{"formula": "yttrium aluminum nitride YAlN₂", "sg": "P4/mmm, no. 123", "xc": "LAK", "volume [A^3/atom]": 12}
{"formula": "hcp tantalum", "xc": "GGA-PBE", "volume [A^3/atom]": 19, "experiment": "Ta (P-421m): volume 18.34 Å³/atom (diffraction)"}
{"formula": "antiperovskite MgCCo₃", "sg": "Pm3̄m, no. 221", "case": "spins alternating (111) planes", "xc": "GGA-PBE", "volume [A^3/atom]": 11}
{"formula": "MnO", "sg": "R-3m", "xc": "DFT-LDA", "volume [A^3/atom]": 10, "experiment": "MnO (Fm-3m): volume 10.98 Å³/atom (diffraction)"}
{"formula": "Hg6S2SeTe3", "sg": "Cm", "xc": "Stillinger-Weber (force field)", "volume [A^3/atom]": 30}
{"formula": "TiPd intermetallic", "sg": "R3̄m, no. 166", "xc": "optB88-vdW", "volume [A^3/atom]": 16, "experiment": "TiPd (Pm-3m): volume 16.08 Å³/atom (diffraction)"}
{"formula": "yttrium scandium indium nitride Y₂ScInN₄", "sg": "I4̄m2, no. 119", "xc": "MACE-MPA-0 (machine-learned potential)", "volume [A^3/atom]": 14}
{"formula": "Li2TaNbO6", "sg": "R3", "case": "at 6 GPa", "xc": "SevenNet-l3i5 (machine-learned potential)", "volume [A^3/atom]": 10}